DFT results

DFT-LDA gives Sr$_2$ZrRuO$_6$ (space group I4/m) (+1.5% uniaxial strain along [100], other dimensions held) a computed E$_{gap}$ of 0.00 eV.
Experiment gives Ga0.5In0.5As (alloy) a band gap of 0.8 eV (polycrystal, 100 K, direct, n = 5e16 to 2.5e18 cm-3, photoconductivity). mBJ predicts that CuAu-I ordered InGaAs$_2$ (space group P$\bar{4}$m2) has a computed E$_{gap}$ of 0.57 eV.
PBE0@PBE gives beta-Pb$_3$P$_2$O$_8$ a computed E$_{gap}$ of 5.34 eV.
PBE+D3(BJ) gives HfTiS$_4$ (space group P2/m) (at 4 GPa) a computed E$_{gap}$ of 0.00 eV.
mBJ predicts that Cu$_2$H$_2$OS (space group Pm) has a computed E$_{gap}$ of 0.87 eV.
In the lab, WO3 (P21/c) shows a band gap of 2.7 eV. SCAN gives tungsten trioxide (WO$_3$) (space group P$\bar{4}$2$_1$m) a computed E$_{gap}$ of 1.51 eV.
In the lab, BN (P63/mmc) shows a band gap of 5.8 eV (hexagonal, 298 K). GW (G0W0 from PBE) predicts that h-boron nitride has a computed E$_{gap}$ of 5.09 eV.
HSE06@PBE predicts that KNaTe (space group Pnma) has a computed E$_{gap}$ of 2.85 eV.
DFT (PBE) gives In$_3$AsSb$_2$ (space group P3m1) a computed E$_{gap}$ of 0.00 eV.
DFT (PBE) gives HfMo$_3$N$_4$ (space group P2/m) (-2% biaxial strain in the (001) plane) a computed E$_{gap}$ of 0.00 eV.
In experiments on MgZnO2 (alloy, P63mc), the band gap is 4.5 eV (film). HSE06@PBE gives MgZnO$_2$ (space group R3m) (-1.6% biaxial strain in the (0001) plane) a computed E$_{gap}$ of 3.50 eV.
Experimentally, unstrained AgCl (rock-salt, Fm-3m) has a band gap of 3.2 eV (300 K, indirect). HSE06@PBE gives zincblende silver chloride (+2% uniaxial strain along [110]) a computed E$_{gap}$ of 2.71 eV.
DFT (PBEsol) gives SiP2O7 (space group P63/m) (+3% biaxial strain in the (0001) plane, other dimensions held) a computed E$_{gap}$ of 5.59 eV.
Measurements on In0.25Ga0.75N (alloy, wurtzite, P63mc) find a band gap of 2.71 eV (film, spectroscopic ellipsometry). DFT (PBEsol) gives InGa$_3$N$_4$ (space group P$\bar{4}$m2) (+1.2% biaxial strain in the (001) plane) a computed E$_{gap}$ of 0.85 eV.
rev-vdW-DF2 gives Mo2SeTe3 (space group P3m1) (+1.5% uniaxial strain along [11-20]) a computed E$_{gap}$ of 0.53 eV.
RPBE+U predicts that Mn2PCl (space group P3m1) (spins ferromagnetic) has a computed E$_{gap}$ of 0.00 eV.